Calculated properties

HSE predicts that O12 Sc6 W1 (R-3) (applied [1-100]–[0001] shear of +1.8%) (remark: without LO-TO splitting) has a highest phonon wavenumber at q = 0 (without LO–TO splitting) of 860 1/cm.
r²SCAN predicts that CdPb4S2Se3 (Imm2) has a conduction-band effective mass of 0.70 m₀.
r²SCAN+SOC predicts that Nb1 Zr6 (R-3) has an electronic density of states near the Fermi level (within about 0.2 eV) of 1.347 states/eV per atom.
r²SCAN predicts that MgHgC4N4S4 (I-4) has a mass per unit volume of 2.663 g/cm3, a mean nearest-neighbour distance of 1.465 Å, a lattice parameter a of 11.35 Å and an average of the 4 shortest interatomic distances from the Mg site of 2.029 Å.
PBEsol+DMFT gives LaPdMnGe2 (I-4m2) (at 10 GPa) a largest lasting magnetic moment of any d shell in the paramagnetic regime of 3.069 μ_B and a largest instantaneous d-shell magnetic moment of 3.325 μ_B.
LDA gives B2 cobalt aluminide (+2% biaxial strain parallel to (111)) (remark: without LO-TO splitting) a highest phonon wavenumber at q = 0 (without LO–TO splitting) of 361 1/cm.
r²SCAN predicts that Hg3ZnSe2Te2 (R3m) has a lowest zone-center optical phonon frequency (negative if imaginary) of 15.82 1/cm.
In the lab, unstrained AgAlSe2 (chalcopyrite, I-42d) shows a band gap of 2.55 eV. LDA gives AgAlSe2 (silver aluminum selenide) (P3m1) (at the lattice parameters of AgAlS2) a calculated lowest direct bandgap of 1.315 eV.
r²SCAN gives wurtzite GaAs (P63mc) a lowest zone-center optical phonon frequency (negative if imaginary) of 60.83 1/cm.
r²SCAN+SOC gives N4 V3 Zr1 (I4/mmm) a volume of 9.6 Å³ per atom.
r²SCAN gives HfMnGe (P-62m) (remark: doubtful: two programs disagree under PBEsol) a magnetic moment of 0.94 μB/atom.
GGA-PBEsol gives Mg1 S2 Sc2 Se1 Te1 (P1) a bulk modulus B0 of 23 GPa.
As measured, CdSe (α, P63mc) has a band gap of 1.74 eV (298 K). MVS predicts that CdSe (cadmium selenide) (R3m) has a calculated band gap of 1.95 eV.
optB88-vdW gives Pb1 Se1 Sn1 Te1 (Pmn2_1) a volume of 33.9 Å³ per atom.
r²SCAN gives La2CuAuZn4Sn2 (Amm2) a mass per unit volume of 8.082 g/cm3, a mean nearest-neighbour distance of 2.677 Å, a lattice parameter a of 6.222 Å, a cell parameter along the b axis of 6.228 Å, a lattice parameter c of 11.00 Å and a mean separation ⟨d⟩ between tin and its 5 closest neighbors of 2.725 Å.
PET-OMat-S (machine-learned potential) gives KHI2 (I4/mcm) (+1.5% biaxial strain in the (001) plane) a lowest zone-center optical phonon frequency (negative if imaginary) of 32.32 1/cm.
mBEEF gives In1 Sb1 Sn1 (P6_3mc) (under uniaxial strain of +2.4% in the [0001] direction) a volume of 29.5 Å³ per atom.
GGA-PBEsol predicts that Cd1 Rh5 (P4/mmm) has a lowest zone-center optical phonon frequency (negative if imaginary) of 84.46 1/cm.
SevenNet-0 (machine-learned potential) gives Ag1 Cs3 Te1 (P6_3/m) (remark: without LO-TO splitting) a highest phonon wavenumber at q = 0 (without LO–TO splitting) of 179 1/cm.
B1WC gives Al2 As3 Ga2 P1 (Fmm2) (-0.75% biaxial strain parallel to (001)) a calculated lowest direct bandgap of 2.141 eV.
HSE predicts that HfPtSi (P63mc) has an E_f of -1.16 eV/atom.
Experiment gives unstrained RuGe (B20 cubic, P213) a band gap of 0.15 eV (ceramic, electrical resistivity). BEEF-vdW predicts that B20 RuGe (P213) (+2% uniaxial strain along [111]) (remark: doubtful: the gap is so narrow that the bands may be crossed or inverted) has a calculated band gap of 0.10 eV.
BEEF-vdW predicts that Al4 Mo1 Ti3 (C2) has a calculated band gap of 0.00 eV.
DD-PBE0 gives ScInAlN3 (P3m1) (at 2 GPa) a calculated lowest direct bandgap of 3.159 eV.
r²SCAN predicts that Ba1 Bi2 Hf1 O8 (C2/m) has a conduction-band effective mass of 0.32 m₀.
SevenNet-l3i5 (machine-learned potential) predicts that Ir2 Mn1 (Cmmm) (remark: without LO-TO splitting) has a highest phonon wavenumber at q = 0 (without LO–TO splitting) of 268 1/cm.
MACE-MPA-0 (machine-learned potential) predicts that Cd1 Mg2 O5 Zn2 (I-4m2) has a bulk modulus B0 of 108 GPa.
r²SCAN gives Au1 Ni1 (P4/nmm) an E_f of 0.09 eV/atom.
PET-MAD-S 1.6+D3(BJ) (machine-learned potential) gives Be1 S2 Zn1 (Cm) an E_f of -1.17 eV/atom.
r²SCAN gives Sc2 Se1 (I4/mmm) a volume of 19.4 Å³ per atom.
WC gives Ag2 Se3 Te1 Y2 (Cm) a conduction-band effective mass of 0.31 m₀.
HSE predicts that B1 Ca1 Ir1 (P-6m2) has an electronic density of states near the Fermi level (within about 0.2 eV) of 0.296 states/eV per atom and an average vF of 6.272 10⁵ m/s.